Simulation summary

cubic In3BSb4 [P-43m] by PET-OMAD-S (machine-learned potential) => Vickers hardness (empirical model) 3.434 GPa, polycrystalline longitudinal elastic wave velocity vl 3.724 km/s, transverse elastic wave velocity in the polycrystal 1.961 km/s, θD^el 211.1 K
zinc-blende GaN by SevenNet-0 (machine-learned potential) => Vickers hardness (empirical model) 12.84 GPa, polycrystalline longitudinal elastic wave velocity vl 7.081 km/s, transverse elastic wave velocity in the polycrystal 3.790 km/s, θD^el 554.5 K [experiment: Knoop hardness 1830 kgf/mm², or 17.95 GPa (zincblende); GaN (P63mc): longitudinal speed of sound 7.8 km/s (from the single-crystal elastic constants), transverse speed of sound 4.444 km/s (single crystal, average of measured single-crystal elastic constants), Debye temperature 600 K (298 K)]
Ga3BP4 [P-43m] by GGA-PBEsol => Vickers hardness (empirical model) 9.775 GPa, polycrystalline longitudinal elastic wave velocity vl 6.780 km/s, transverse elastic wave velocity in the polycrystal 4.003 km/s, θD^el 507.0 K
cubic ordered GaSb0.75As0.25 [P-43m] by GGA-PBEsol => Vickers hardness (empirical model) 4.949 GPa, polycrystalline longitudinal elastic wave velocity vl 4.230 km/s, transverse elastic wave velocity in the polycrystal 2.437 km/s, θD^el 268.4 K
zinc-blende InSb [F-43m] by GGA-PBEsol => Vickers hardness (empirical model) 3.122 GPa, polycrystalline longitudinal elastic wave velocity vl 3.520 km/s, transverse elastic wave velocity in the polycrystal 1.910 km/s, θD^el 194.6 K [experiment: Knoop hardness 220 kgf/mm² (25 g load, orientation-dependent), longitudinal speed of sound 3.8 km/s, transverse speed of sound 1.91 km/s (293 K), Debye temperature 203 K (zincblende, 300 K)]
cubic InN by GGA-PBE => Vickers hardness (empirical model) 7.853 GPa, polycrystalline longitudinal elastic wave velocity vl 5.357 km/s, transverse elastic wave velocity in the polycrystal 2.799 km/s, θD^el 369.1 K [experiment: InN (P63mc): Vickers hardness 11.2 GPa, Debye temperature 660 K (298 K)]
zinc-blende GaSb by GGA-PBEsol => Vickers hardness (empirical model) 4.654 GPa, polycrystalline longitudinal elastic wave velocity vl 4.080 km/s, transverse elastic wave velocity in the polycrystal 2.353 km/s, θD^el 254.5 K [experiment: Vickers hardness 3.9 GPa, longitudinal speed of sound 4.3 km/s, transverse speed of sound 2.52 km/s, Debye temperature 274 K (zincblende, 200 K, calorimetric)]
trigonal Al5BN6 [P31m] by GGA-PBEsol => Vickers hardness (empirical model) 20.30 GPa, polycrystalline longitudinal elastic wave velocity vl 11.01 km/s, transverse elastic wave velocity in the polycrystal 6.372 km/s, θD^el 990.7 K